DFT-r2SCAN predicts that O on the N site (site 1 of 4) in Hf4Ti3N7 (R-3m, rhombohedral) (3.57% O) has a N(E) within ~0.4 eV of EF of 0.341 states/eV per atom.

PBE+D3(BJ) predicts that Ag substituting for Li in NaLiHg (P-6m2) (1 in 12) has a N(E) within ~0.4 eV of EF of 0.444 states/eV per atom.

MEAM (force field) predicts that Fe3Pd (Cmmm) (remark: doubtful: it relaxed to a cell whose proportions differ from the given one's by over 8%) has a volume of 12.6 Å³ per atom. When Fe3Pd (Pm-3m) is measured, the volume is 13.91 Å³/atom (diffraction).

PBE+D3(BJ) gives a two-dimensional (2D) nanosheet of HfVSe4 (P2/m, monoclinic) (1 layer) a N(E) within ~0.2 eV of EF of 0.441 states/eV per atom, a spin polarization near the Fermi level of 78.13 % and a largest local magnetic moment (spin contribution) of 1.195 Bohr magnetons.

PET-OMat-S (machine-learned potential) predicts that a neutral Rh antisite on the P site in antifluorite Rh2P (24-atom cell, Rh-rich) has an energy of formation of 2.45 eV.

PBE+D3(BJ) gives I substituting for Te (site 3 of 4) in WTe2 (Pmn21) (1 in 16) a N(E) within ~0.4 eV of EF of 0.311 states/eV per atom.

DFT-PBE gives Ti on the vanadium site in VO (I4/mmm, tetragonal) (1 in 16) a lattice constant a of 3.038 Å, a unit cell dimension c of 4.260 Å, a mean distance between the dopant and its 6 nearest neighbours of 2.180 Å and an atomic volume change ΔΩ/Ω0 of 0.422 %.

PW91 predicts that Pd on the Ag site in Li2AgSn (F-43m, cubic) (1 in 8) (remark: doubtful: it includes the strain energy of another functional's geometry) has a substitution energy E_sub of -0.77 eV.